Simulation summary

GaAl2P3 [C222]
functional: LDA
remark: doubtful
electron band mass: 0.34 m0

wurtzite MgO [P63mc], -1.5% biaxial strain in the (11-20) plane
functional: rigid-ion Morse (force field)
remark: without LO-TO splitting
highest phonon wavenumber at q = 0 (without LO–TO splitting): 613 cm-1
measured: unstrained MgO (rocksalt, Fm-3m): highest zone-centre phonon = 396 cm⁻¹ (single crystal, 300 K, infrared spectroscopic ellipsometry)

Mn3Ni3AsP2 [P-6], -1.2% isotropic strain within the (0001) plane
functional: GGA-PBEsol
lattice constant a: 5.813 Å
c-axis length: 3.472 Å
volumetric mass density: 7.808 g/cm^3
average nearest-neighbour interatomic distance: 2.247 Å
minimum first-shell distance around As: 2.245 Å
maximum distance from As to its first-shell neighbors: 2.245 Å

Ba3ZrTi2O9 [P4/mmm], [110], [001] shear strain component = +3%
functional: r²SCAN
energy difference ΔE with respect to the unstrained lattice: 4.272 meV/atom
shear stress τ: 3.384 GPa

LiCuIn2Te4 [I-4], +1% isotropic strain within the (001) plane
functional: GLLB-SC
calculated electronic band gap: 1.44 eV

CoNi2Ge6 [P-3m1]
functional: TPSS
DOS within ~0.2 eV of EF: 0.371 states/eV per atom

B2 NiMn [Pm-3m]
functional: WC
DOS within ~0.2 eV of EF: 0.778 states/eV per atom
average Fermi velocity: 3.451 10⁵ m/s
degree of spin polarisation around EF: -64.00 %
largest single-site spin moment (m_max): 3.377 Bohr magnetons

manganese(II) telluride (MnTe) [Cmcm], uniaxially strained by +2.4% along [010]
functional: GGA-PBEsol
lattice constant a: 3.857 Å
b lattice parameter: 7.568 Å
c-axis length: 5.691 Å
volumetric mass density: 7.298 g/cm^3
average nearest-neighbour interatomic distance: 2.728 Å
minimum first-shell distance around Te: 2.728 Å
measured: unstrained MnTe (hexagonal, P63/mmc): density = 6 g/cm³ (298 K)

C15 ZrCo2, FM ordering
functional: PW91
remark: doubtful: it includes the strain energy of another functional's geometry
formation enthalpy: -0.35 eV/atom
measured: ZrCo2 (Fd-3m): formation enthalpy = -107 kJ/mol, or -0.371 eV/atom (298 K, direct synthesis calorimetry)

Hf3Si3N8 [R3]
functional: PET-MAD-S 1.6+D3(BJ) (machine-learned potential)
shear modulus (VRH average): 85.30 GPa
E_Hill: 217.1 GPa
elastic stiffness c11: 260.1 GPa
elastic stiffness c12: 93.25 GPa
elastic stiffness c13: 89.18 GPa
elastic stiffness c33: 390.0 GPa

Sr2CaGa3Ge3H3 [R3]
functional: GGA-PBEsol
remark: without LO-TO splitting
highest phonon wavenumber at q = 0 (without LO–TO splitting): 1158 cm-1

TaW2Mo3C6 [P3m1], +1.5% isotropic strain within the (0001) plane
functional: GGA-PBE
mean atomic volume: 10.9 Å³/atom